In the lab, CsCdCl3 (P63/mmc) shows a formation enthalpy of -873 kJ/mol (6-layer polytype, powder, 298.1 K, solution calorimetry). Within r2SCAN+rVV10, hexagonal CsCdCl3 in P63/mmc is found to have a formation energy of -1.86 eV per atom.
Within r2SCAN+rVV10, triclinic C16H14O7 in P-1, #2 is found to have a volume of 9.6 Å³ per atom.